Calculated properties

## HgCd5Cl12 (space group C2/m)
r2SCAN+rVV10 results
enthalpy of formation: -1.3 eV per atom

## La3P2Te (space group Immm)
r2SCAN+rVV10 results
interband contribution to ε2 at 0.5 eV: 1.5
interband contribution to ε2 at 0.75 eV: 0.77
interband contribution to ε2 at 1 eV: 0.40
interband contribution to ε2 at 1.25 eV: 0.28
interband contribution to ε2 at 1.5 eV: 0.18
interband contribution to ε2 at 2 eV: 4.2

## Rb₃Nd(BO₃)₂ (space group P3̄m1)
DFT-r2SCAN results
mean atomic volume: 17 Å^3/atom

## ScAg4 (space group I4/m)
DFT-r2SCAN results
enthalpy of formation: -0.2 eV per atom

## Na₃Cd₂Cl₇ (space group Cmc2₁)
DFT-r2SCAN results
⟨q_Bader⟩(Na): 0.89 e
⟨q_Bader⟩(Cd): 1.23 e
⟨q_Bader⟩(Cl): -0.73 e

## C5H13N3O4S (space group P-1)
r2SCAN+rVV10 results
mean atomic volume: 9 Å^3/atom
experimental value: volume = 9.61 Å³/atom (293 K, diffraction)

## C₁₈H₁₈N₂O (space group P1̄)
r2SCAN+rVV10 results
hole eff. mass (a direction): 3.0 mₑ

## Y₄Ge₅Si₂ (space group P2/m)
DFT-r2SCAN results
enthalpy of formation: -0.7 eV per atom

## Mo₂CoPt₈ (space group C2/m)
DFT-r2SCAN results
Mo 4d electron count per atom (filled states): 5.1
band center ε_4d − EF of occupied Mo states: -3.14 eV
Co 3d electron count per atom (filled states): 7.6
band center ε_3d − EF of occupied Co states: -2.58 eV
Pt 5d electron count per atom (filled states): 8.9
band center ε_5d − EF of occupied Pt states: -3.76 eV

## MgHfPtZn (space group F4̄3m)
DFT-r2SCAN results
theoretical energy gap: 0.0 eV

## La2NiMnO6 (space group Fm-3m)
r2SCAN+U results
Bader volume averaged over La sites: 17.4 Å³
Bader volume averaged over Ni sites: 7.5 Å³
Bader volume averaged over Mn sites: 6.2 Å³
Bader volume averaged over O sites: 11.0 Å³

## Zr₄RhCu₃ (space group R3̄m)
DFT-r2SCAN results
mean atomic volume: 17 Å^3/atom